DFT results

| Formula | Symmetry | Method | Remark | Volume [Å³/atom] | lab value |
|---|---|---|---|---|---|
| α-LiAlO2 | - | MACE-MPA-0 (machine-learned potential) | - | 8 | LiAlO2 (P41212): volume 10.52 Å³/atom (diffraction) |
| Ni3Ga4 | C2/m | PET-OMat-S (machine-learned potential) | - | 15 | Ni3Ga4 (Ia-3d): volume 13.27 Å³/atom (diffraction) |
| Co3Ge2 | P-6m2 | MACE-MPA-0 (machine-learned potential) | - | 13 | - |
| Si3GeCSn | Cm | r2SCAN | - | 19 | - |
| breithauptite (NiSb) | P63/mmc | LDA | - | 17 | volume 17.28 Å³/atom (diffraction) |
| Al3PAs2 | P3m1 | PET-OMAD-S+D3(BJ) (machine-learned potential) | - | 21 | - |
| α-WO3 | P4/nmm | PET-OMat-S (machine-learned potential) | - | 14 | volume 13.83 Å³/atom (diffraction) |
| CuAu-ordered Ga2SbAs | P-4m2 | PBEsol | - | 26 | - |
| TaVCN | Cm | PBE | - | 10 | - |
| HfZrTi2O8 | P2 | PET-MAD-S 1.6 (machine-learned potential) | - | 13 | - |
| Sc3AlIn2N6 | C2/m | LDA | - | 11 | - |
| Heusler MnNi2Si | - | PBE | - | 12 | - |
| TaNbTi6Si8 | Fmmm | PET-OMat-S (machine-learned potential) | - | 15 | - |
| Mg2Zn3CdO6 | Cm | PBEsol | - | 12 | - |
| NbTa2VSe8 | P-1 | r2SCAN | not the ground state | 22 | - |
| ZrTi3N4 | C2/m | PBE | - | 10 | - |